formula; symmetry; functional; remark; result; measured
inverse spinel Fe2NiO4; Imma, #74; HSE; without scattering by spins; "κ_L along a at 300 K (HSE06, BTE) 28.32 W/m-K; lattice contribution to the thermal conductivity along b at 300 K (Boltzmann transport, HSE06 hybrid functional) 27.64 W/m-K; c-axis κ_l at T = 300 K obtained by solving the BTE at the HSE06 level 26.58 W/m-K; average lattice thermal conductivity without isotope scattering at 300 K from the Boltzmann transport equation using HSE06 27.75 W/m-K; lattice thermal conductivity along the most conductive direction at 300 K from the Boltzmann transport equation with HSE06 28.32 W/m-K"; Fe2NiO4 (Fd-3m): thermal conductivity = 12.3 W/(m K) (polycrystal, 93.3% dense, 300 K, laser flash diffusivity)
Mo2O11P2; Pnma, #62; r2SCAN+U; without LO-TO splitting; highest Γ-point phonon frequency 1276 cm^-1; -
AgGaSe4Zn2; I-42m, #121; HSE; -; lattice thermal conductivity along the most conductive direction at 300 K from the Boltzmann transport equation with HSE06 3.67 W/m-K; -
TiP-type AsZr(10-10) slab; -; r²SCAN; -; work function 4.07 eV; -
CdCeTl; P63/mmc, #194; r²SCAN; -; B_0 53 GPa; -
Al2C2TaTi3; P3m1, #156; r²SCAN; -; B_0 162 GPa; -
Ir2Rh7; P-3m1, #164; vdW-DF-cx; -; cell volume per atom 13.7 Å³/atom; -
InScTe3; R3c, #161; r2SCAN+rVV10; -; "calculated density 5.76 g/cm^3; formation energy with respect to competing phases 76 meV atom⁻¹; cohesion energy 3.73 eV per atom"; -
KO3; I4/mcm, #140; HSE06, on the structure from r2SCAN, of the electrons alone, at long wavelengths; -; "birefringence δ 0.198; optical index n 1.496"; -
Cu2SnTeS2; Cmc21; r2SCAN+rVV10; -; "shear modulus 26 GPa; Young's modulus 69 GPa"; -
AgPt2S2Se2; P2/m, #10; r2SCAN+rVV10; -; B_0 92 GPa; -
Bi3LiS5; C2/m, #12; HSE06 with spin-orbit coupling; -; "E_inv (HSE06, negative for inverted bands) 1.04 eV; bandgap calculated using HSE06 with SOC 0.97 eV; HSE06 topological band gap 0.00 eV"; -